Calculated properties

Within mBJ, monoclinic MgZn2O3 [Cm] ((100) plane strained biaxially by +3.6%, remaining dimensions unchanged) is found to have a computed band gap of 3.1 eV. Experimentally, MgZn2O3 (alloy, P63mc) has a band gap of 3.99 eV (film, optical transmission).
Within r2SCAN+rVV10, orthorhombic Hg2SSe [Amm2] is found to have a computed band gap of 0.0 eV.